formula, space group, system, functional, average volume per atom [Å3/atom], observed
HfCaLi₂O₄, "I4̄m2, no. 119", -, r2SCAN meta-GGA, 11.7, -
CaCsCl₃, "I4/mcm, no. 140", -, r2SCAN+rVV10, 30.9, -
TiSrLi₂O₄, "I4̄2m, no. 121", -, r2SCAN meta-GGA, 12.0, -
MoW₂TaB₄, "Pmm2, no. 25", -, r2SCAN meta-GGA, 10.5, -
AuPd₂Lu, "I4/mmm, no. 139", -, r2SCAN meta-GGA, 17.4, -
perovskite NbCaO₃, -, -, r2SCAN meta-GGA, 12.2, -
bronze-phase TiO₂, -, -, vdW-DF3-opt2, 11.9, TiO2 (P42/mnm): volume = 10.41 Å³/atom (diffraction)
Fe₂ThB₆, "Immm, no. 71", nonmagnetic calculation, r2SCAN meta-GGA, 9.1, -
YCa₂KO₄, "Cmmm, no. 65", -, r2SCAN+rVV10, 14.7, -
Hg₂Si₂O₅, "C2, no. 5", -, HSE06 hybrid DFT, 19.1, -
vacancy-ordered double perovskite PdRb₂Br₆, -, -, optB86b-vdW, 30.6, volume = 27.94 Å³/atom (diffraction)
Na4CO4, I-42m, -, HSE06 hybrid DFT, 11.6, -